{"compound": "orthorhombic TiVSi2", "space_group": "Cmmm", "system": "at 12 GPa", "method": "PBE", "volume [Å³ per atom]": 12.9}
{"compound": "Ca2TiSnO6", "space_group": "P4/mmm", "system": "at 9 GPa", "method": "r2SCAN", "volume [Å³ per atom]": 11.7}
{"compound": "orthorhombic Sn2S3Se", "space_group": "Imm2", "system": "uniaxial strain ε = +1.2% along [100]", "method": "PET-OMAD-S (machine-learned potential)", "volume [Å³ per atom]": 23.9}
{"compound": "trigonal HfZr", "space_group": "P-3m1", "method": "PBEsol", "volume [Å³ per atom]": 22.1}
{"compound": "tetragonal FeMnCdPb", "space_group": "P4mm", "method": "MACE-MPA-0 (machine-learned potential)", "remark": "doubtful: it relaxed to a cell whose proportions differ from the given one's by over 8%", "volume [Å³ per atom]": 18.6}
{"compound": "trigonal Ga2AlPAs2", "space_group": "P3m1", "method": "PBEsol", "volume [Å³ per atom]": 21.9}
{"compound": "trigonal GaAlNP", "space_group": "P3m1", "method": "r2SCAN", "volume [Å³ per atom]": 15.1}
{"compound": "β-Si3N4", "system": "at 10 GPa", "experiment": "Si3N4 (P63/m) at ambient pressure: volume = 10.42 Å³/atom (diffraction)", "method": "SevenNet-l3i5 (machine-learned potential)", "volume [Å³ per atom]": 10.2}
{"compound": "Hg2ZnSTe2", "space_group": "P3m1", "method": "PBE", "volume [Å³ per atom]": 31.1}
{"compound": "orthorhombic Ag3CuIn8", "space_group": "C222", "system": "uniaxial strain ε = -0.8% along [100]", "method": "PBE", "volume [Å³ per atom]": 22.6}
{"compound": "tetragonal Ca3H2I4", "space_group": "I4/mmm", "system": "at 1.5 GPa", "method": "PBE", "volume [Å³ per atom]": 36.4}
{"compound": "tetragonal La2S2Te", "space_group": "I4/mmm", "system": "at 2 GPa", "method": "PBEsol", "volume [Å³ per atom]": 27.7}
{"compound": "trigonal Sn8C7Ge", "space_group": "P3m1", "system": "+1.6% equibiaxial strain in (0001)", "method": "rev-vdW-DF2", "volume [Å³ per atom]": 18.0}
{"compound": "cubic Mg4SnSiO8", "space_group": "F-43m", "method": "SCAN", "volume [Å³ per atom]": 10.3}
{"compound": "trigonal Cs2PtC2", "space_group": "P-3m1", "experiment": "volume = 28.71 Å³/atom (diffraction)", "method": "PET-MAD-S 1.6 (machine-learned potential)", "volume [Å³ per atom]": 29.0}
{"compound": "La2CoO4", "space_group": "I4/mmm", "system": "+1.2% biaxial strain in the (001) plane", "experiment": "unstrained La2CoO4 (Cmce): volume = 13.50 Å³/atom (diffraction)", "method": "SevenNet-l3i5 (machine-learned potential)", "volume [Å³ per atom]": 14.1}